GGA-PBEsol predicts that GeBi2Te4 in I-4m2 has an enthalpy of formation of 0.0 eV atom⁻¹. In experiments on GeBi2Te4 (R-3m), the formation enthalpy is -149.8 kJ/mol (powder, 298 K, EMF of concentration cells).

PET-OMat-S (machine-learned potential) gives AgLiTe (silver lithium telluride) in Pnma an enthalpy of formation of -0.5 eV atom⁻¹.

GGA-PBEsol gives Sn3Sb2Te6 in C2/m an enthalpy of formation of -0.2 eV atom⁻¹.

GGA-PBEsol gives TiW2AlCo8 in P3m1 an enthalpy of formation of -0.1 eV atom⁻¹.